In experiments on unstrained CaMoO4 (I41/a), the volume is 12.99 Å³/atom (298 K, diffraction). Calculations on powellite (CaMoO4) (uniaxial strain ε = +3% along [110]) with HSE06 hybrid DFT yield an average volume per atom of 13.3 Å^3/atom. Calculations on tetragonal ZnGa2SiAs4 (I-42m) with HSE06 hybrid DFT yield an average volume per atom of 22.3 Å^3/atom. With optPBE-vdW, we obtain for cubic AlP (-1.5% biaxial strain parallel to (111)) an average volume per atom of 20.5 Å^3/atom. Calculations on monoclinic In4AlGaP2As4 (Cm) (+1.5% biaxial strain parallel to (001)) with DFT (PBEsol) yield an average volume per atom of 25.9 Å^3/atom. Calculations on Hf2ZrAg (P4/mmm) with r²SCAN+rVV10 yield an average volume per atom of 20.8 Å^3/atom. When VPt3 (I4/mmm) is measured, the volume is 14.58 Å³/atom (diffraction). With MEAM (force field), we obtain for D022 VPt3 (I4/mmm) an average volume per atom of 14.5 Å^3/atom. With optB88-vdW, we obtain for cubic Co2FeAl (Fm-3m) (uniaxial strain ε = -0.75% along [111]) an average volume per atom of 11.4 Å^3/atom. With SOGGA11, we obtain for orthorhombic In3GaSbAs3 (Amm2) an average volume per atom of 28.9 Å^3/atom. Calculations on rhombohedral InGa4Al3As8 (R3m) with PET-OMat-S (machine-learned potential) yield an average volume per atom of 24.4 Å^3/atom. Experimentally, BaZnOS (Cmcm) has a volume of 19.47 Å³/atom (240 K, diffraction). With r2SCAN meta-GGA, we obtain for orthorhombic BaZnOS (Cmcm) an average volume per atom of 19.5 Å^3/atom. With DFT (PBEsol), we obtain for ZrZn3 (Pm-3m) an average volume per atom of 16.0 Å^3/atom. In experiments on unstrained Nb3Ge (Pm-3n), the volume is 17.25 Å³/atom (diffraction). Calculations on A15 Nb3Ge (Pm-3n) (uniaxial strain ε = +1.5% along [110]) with DFT (PBEsol) yield an average volume per atom of 16.7 Å^3/atom. As measured, ZnTe (F-43m) has a volume of 28.22 Å³/atom (diffraction). With r2SCAN meta-GGA, we obtain for cubic ZnTe (F-43m) an average volume per atom of 28.5 Å^3/atom. Calculations on monoclinic Sn4AsI5 (C2/m) with DFT (PBEsol) yield an average volume per atom of 35.9 Å^3/atom. Calculations on Ti2Ru3P2 (R3m) with PET-MAD-S 1.6 (machine-learned potential) yield an average volume per atom of 14.2 Å^3/atom. In the lab, CuAlO2 (R-3m) shows a volume of 10.04 Å³/atom (diffraction). With r2SCAN meta-GGA, we obtain for beta-CuAlO2 an average volume per atom of 11.0 Å^3/atom. With DFT (PBEsol), we obtain for PbSnSSe (R3m) (at 3 GPa) an average volume per atom of 24.8 Å^3/atom. With DFT (PBEsol), we obtain for tetragonal CuIn4AlTe8 (P-42m) an average volume per atom of 32.9 Å^3/atom. Calculations on trigonal NaHf2N3 (P-3m1) with DFT (PBEsol) yield an average volume per atom of 12.5 Å^3/atom. Calculations on MgTi2Cr (P4/mmm) with HSE06 hybrid DFT yield an average volume per atom of 16.7 Å^3/atom. With vdW-DF2, we obtain for Nb3VCN2 (Immm) an average volume per atom of 12.3 Å^3/atom. With PET-MAD-S 1.6 (machine-learned potential), we obtain for rhombohedral NaAuH2 (R-3m) an average volume per atom of 14.2 Å^3/atom. With r²SCAN+D3(BJ), we obtain for Rh3Al2In (P4/mmm) an average volume per atom of 14.1 Å^3/atom. Calculations on tetragonal LaMo2Si2C (P4/mmm) (uniaxial strain ε = +0.8% along [110]) with PET-OMAD-S (machine-learned potential) yield an average volume per atom of 16.0 Å^3/atom. Calculations on cubic TiPdNiGa (F-43m) with r2SCAN meta-GGA yield an average volume per atom of 13.8 Å^3/atom. With r2SCAN meta-GGA, we obtain for tetragonal CsK4CuO2S (P4/mmm) an average volume per atom of 28.3 Å^3/atom. Measurements on MoO2 (P42/mnm) find a volume of 11.02 Å³/atom (diffraction). Calculations on rutile MoO2 with PET-OMat-S (machine-learned potential) yield an average volume per atom of 12.0 Å^3/atom. With DFT (PBEsol), we obtain for orthorhombic Nb3V2Cr (Cmmm) (+3.6% biaxial strain parallel to (001)) an average volume per atom of 15.5 Å^3/atom. Experimentally, unstrained InSb (F-43m) has a volume of 33.98 Å³/atom (diffraction). Calculations on wurtzite InSb (P63mc) (+1.5% uniaxial strain along [0001]) with PET-OMat-S (machine-learned potential) yield an average volume per atom of 36.9 Å^3/atom. With DFT (PBEsol), we obtain for MnBi2 (Pnnm) (remark: not the ground state) an average volume per atom of 24.8 Å^3/atom. With WC, we obtain for trigonal GeSi2 (P3m1) an average volume per atom of 21.0 Å^3/atom. With r2SCAN meta-GGA, we obtain for tetragonal K2RuClBr5 (I4mm) (remark: doubtful: it relaxed to a cell whose proportions differ from the given one's by over 8%) an average volume per atom of 30.3 Å^3/atom.